First-principles data

RPBE predicts that Janus SnSSe (remark: doubtful: it includes the strain energy of another functional's geometry) has a formation energy from the elements of -0.22 eV atom⁻¹.
PBE+U predicts that ReMn2AlO6 [R3] has a formation energy from the elements of -2.27 eV atom⁻¹.
PBEsol predicts that tetragonal Sr2RuNbO6 [I4/m, no. 87] has a formation energy from the elements of -2.56 eV atom⁻¹.
PBEsol predicts that orthorhombic La2NiSi6 [Amm2, no. 38] has a formation energy from the elements of -0.54 eV atom⁻¹.
PET-MAD-S 1.6 (machine-learned potential) gives tetragonal Y2Sc2BN5 [I4/mmm, no. 139] a formation energy from the elements of -1.37 eV atom⁻¹.
PBE gives NaLiNi2O4 [C2/m] a formation energy from the elements of -1.20 eV atom⁻¹.
LDA gives rhombohedral GaB12C2 [R-3m, no. 166] (remark: doubtful: it includes the strain energy of another functional's geometry) a formation energy from the elements of 0.02 eV atom⁻¹.
MACE-MPA-0 (machine-learned potential) predicts that monoclinic TaRuS4 [P21/c, no. 14] has a formation energy from the elements of -0.50 eV atom⁻¹.
As measured, WO3 (P21/c) has a formation enthalpy of -201.4 kcal/mol. LAK gives monoclinic WO3 [P21/c, no. 14] (remark: doubtful: it includes the strain energy of another functional's geometry) a formation energy from the elements of -2.40 eV atom⁻¹.
r²SCAN gives rhombohedral GaAl6As5Sb2 [R3m, no. 160] (remark: doubtful: it includes the strain energy of another functional's geometry) a formation energy from the elements of -0.47 eV atom⁻¹.
r2SCAN+rVV10+SOC predicts that rhombohedral RbAsF6 [R-3, no. 148] has a formation energy from the elements of -2.70 eV atom⁻¹.
revTPSS predicts that monoclinic W3GeSi5 [Cm, no. 8] (remark: doubtful: it includes the strain energy of another functional's geometry) has a formation energy from the elements of -0.43 eV atom⁻¹.
PET-OMat-S (machine-learned potential) gives tetragonal TaWRu6 [P4/mmm, no. 123] a formation energy from the elements of -0.11 eV atom⁻¹.
PBE+U gives monoclinic K2NaCr8O17 [Cm, no. 8] a formation energy from the elements of -2.03 eV atom⁻¹.
PBEsol predicts that a sheet of ZrSnTe4 has a formation energy from the elements of -0.41 eV atom⁻¹.
r²SCAN gives hexagonal Co3Fe [P-6m2, no. 187] (remark: doubtful: it includes the strain energy of another functional's geometry) a formation energy from the elements of 0.05 eV atom⁻¹.
PBE predicts that CaMg4Zr [P-6m2] has a formation energy from the elements of 0.07 eV atom⁻¹.
PBE predicts that tetragonal InGaN2 [I-42d, no. 122] has a formation energy from the elements of -0.13 eV atom⁻¹.
LDA predicts that BaAl2HfO6 [Imm2] has a formation energy from the elements of -3.56 eV atom⁻¹.
In the lab, LiF (Fm-3m) shows a formation enthalpy of -612.1 kJ/mol (cubic, 298 K). r²SCAN predicts that LiF [Fm-3m] has a formation energy from the elements of -3.23 eV atom⁻¹.
revPBE predicts that tetragonal CsCu4Se3 [P4/mmm, no. 123] has a formation energy from the elements of -0.34 eV atom⁻¹.
PBE predicts that trigonal HfZrTiN3 [P3m1, no. 156] has a formation energy from the elements of -1.73 eV atom⁻¹.
PBEsol gives tetragonal TiNbRu2 [P4/mmm, no. 123] a formation energy from the elements of -0.45 eV atom⁻¹.
SevenNet-l3i5 (machine-learned potential) predicts that tetragonal Y2AsPSe8 [I-4m2, no. 119] has a formation energy from the elements of -0.73 eV atom⁻¹.
MACE-MPA-0 (machine-learned potential) predicts that rhombohedral BaBiO3 [R-3, no. 148] has a formation energy from the elements of -1.98 eV atom⁻¹.
Experimentally, ScN (Fm-3m) has a formation enthalpy of -284.5 kJ/mol (single crystal, 298 K). PBE gives cubic ScN a formation energy from the elements of -1.92 eV atom⁻¹.
In experiments on MgF2 (P42/mnm), the formation enthalpy is -1124 kJ/mol (298 K, experimental value from the JANAF tables). revTPSS predicts that fluorite-type MgF2 [Fm-3m, no. 225] has a formation energy from the elements of -3.39 eV atom⁻¹.
r²SCAN predicts that rhombohedral YHg [R-3m, no. 166] has a formation energy from the elements of -0.47 eV atom⁻¹.
r²SCAN predicts that tetragonal Ge3In2O6 [I4/mmm, no. 139] has a formation energy from the elements of -0.94 eV atom⁻¹.
PBE predicts that trigonal Cu2CdHfO4 [P-3m1, no. 164] has a formation energy from the elements of -1.39 eV atom⁻¹.
PBEsol gives tetragonal HfZr2O6 [I4/mmm, no. 139] a formation energy from the elements of -3.55 eV atom⁻¹.
r²SCAN predicts that tetragonal MoPdGe [P4/nmm, no. 129] has a formation energy from the elements of -0.08 eV atom⁻¹.